[r2SCAN+rVV10] zirconium pentatelluride [#63]: bulk modulus K = 25 GPa
[r2SCAN+U] Mo15CrCa16O48 [#2]: bulk modulus K = 180 GPa
[DFT-r2SCAN] HgCsTe [#12]: bulk modulus K = 11 GPa
[DFT-r2SCAN] GaCd2CuS4 [#82]: bulk modulus K = 71 GPa
[DFT-r2SCAN] Sn3Sr9N2 [#164]: bulk modulus K = 35 GPa
[DFT-r2SCAN] Mo4W5 [#139]: bulk modulus K = 299 GPa
[DFT-r2SCAN] Pd6YCa [#123]: bulk modulus K = 120 GPa
[r2SCAN+rVV10] SbAsS3 [#14]: bulk modulus K = 20 GPa
[r2SCAN+rVV10] SmNa3Cl6 [#146]: bulk modulus K = 25 GPa
[DFT-r2SCAN] PtFe2 [#139]: bulk modulus K = 197 GPa
[DFT-r2SCAN] InSc3S6 [#146]: bulk modulus K = 86 GPa
[r2SCAN+rVV10] PdSiSe3 [#12]: bulk modulus K = 26 GPa
[DFT-r2SCAN] ZnCuAgSiTeS3 [#1]: bulk modulus K = 67 GPa
[DFT-r2SCAN] Hf12ZrN7 [R-3]: bulk modulus K = 186 GPa
[r2SCAN+rVV10] caesium triiodide [#62]: bulk modulus K = 11 GPa [experiment: bulk modulus 5 GPa (high-pressure X-ray diffraction)]
[DFT-r2SCAN] GaFe2Y [#51]: bulk modulus K = 89 GPa